Y23Ir20 in P-1 | DFT (r2SCAN) | volume 21.2 Å³ per atom
Ta6Au3N2 in C2/m | DFT (r2SCAN) | volume 15.4 Å³ per atom
Tl2ReTc3O16 in P-1 | r²SCAN+rVV10 | volume 16.2 Å³ per atom
Li3VO4 in P-43m | r²SCAN+U | volume 10.4 Å³ per atom; vs experiment: Li3VO4 (Pmn21): volume 10.65 Å³/atom (diffraction)